According to PET-OMat-S (machine-learned potential), CrVLi₂O₄ (C2/m) has a mean atomic volume of 9.3 A^3/atom.
At the PET-MAD-S 1.6+D3(BJ) (machine-learned potential) level, Sb₂SSeTe (R3m) shows a G_Hill of 18.17 GPa, an E_Hill of 45.22 GPa, a stiffness matrix element C11 of 76.88 GPa, a stiffness matrix element C12 of 23.57 GPa, a stiffness matrix element C13 of 18.91 GPa and a stiffness matrix element C33 of 26.91 GPa.
According to EAM (force field), Al₂Cu₂Ag (R3m) has a mean atomic volume of 15.0 A^3/atom.
According to PBEsol, Zn₂Pb₂Se₃Te (Pm) has an electron effective mass m* of 0.22 m0.
According to GW (G0W0 from PBE), ZrHfN₂F₂ (P4̄m2) ([110] axis strained uniaxially by +3%) has a calculated Eg of 4.45 eV.
According to CHGNet 0.3.0 (machine-learned potential), AlGa₂As₃ (Imm2) (biaxial ε∥ = -1.6%, (001) plane) has a wavenumber of the lowest-lying optical phonon at the Brillouin zone centre (negative if imaginary) of -54.29 1/cm.
According to PBEsol, antifluorite Na₂Se (Fm3̄m) (biaxial ε∥ = +1%, (110) plane) has a strain energy of 0.376 meV atom⁻¹ and a half-trace of the in-plane stress tensor (compression negative) of 0.502 GPa.
According to PBEsol, GaAlAs₂ (F4̄3m) has a heat of formation of -0.37 eV per atom.
According to PBE, Cu₃CSe (Amm2) ([010] axis strained uniaxially by -0.8%) has a d_max from Cu to its first coordination shell of 2.058 angstrom and an average transverse strain of 0.345 %.
At the PBE0@PBE level, alpha-quartz SiO₂ (P3₂21) ([0001] axis strained uniaxially by +3%) shows a calculated Eg of 8.19 eV. As measured, unstrained SiO2 (quartz, P3121) has a band gap of 9.0 eV (approximate).
According to SevenNet-l3i5 (machine-learned potential), Zr₂CaBaO₆ (Imm2) has an energy difference ΔE with respect to the P4/mmm phase of -56.15 meV atom⁻¹.
At the r2SCAN+D4 level, Na₂Cs₃Cl₅ (P4/mmm) (remark: doubtful: it includes the strain energy of another functional's geometry) shows a heat of formation of -2.08 eV per atom.
At the PET-OMat-S (machine-learned potential) level, RbAu3PI (P3m1) shows a wavenumber of the lowest-lying optical phonon at the Brillouin zone centre (negative if imaginary) of 28.39 1/cm.
According to RPBE, Ba2NbSnSe6 (P4/mmm) (remark: doubtful: it includes the strain energy of another functional's geometry) has a heat of formation of -0.93 eV per atom.
At the r2SCAN level, Li₂SiO₃ (Cmc2₁) shows a mean atomic volume of 9.7 A^3/atom. When Li2SiO3 (Cmc21) is measured, the volume is 9.84 Å³/atom (diffraction).
At the r2SCAN+D3(BJ) level, Cd₃ZnTe₄ (P4̄3m) ([110] axis strained uniaxially by -3.6%) shows a calculated Eg of 1.33 eV.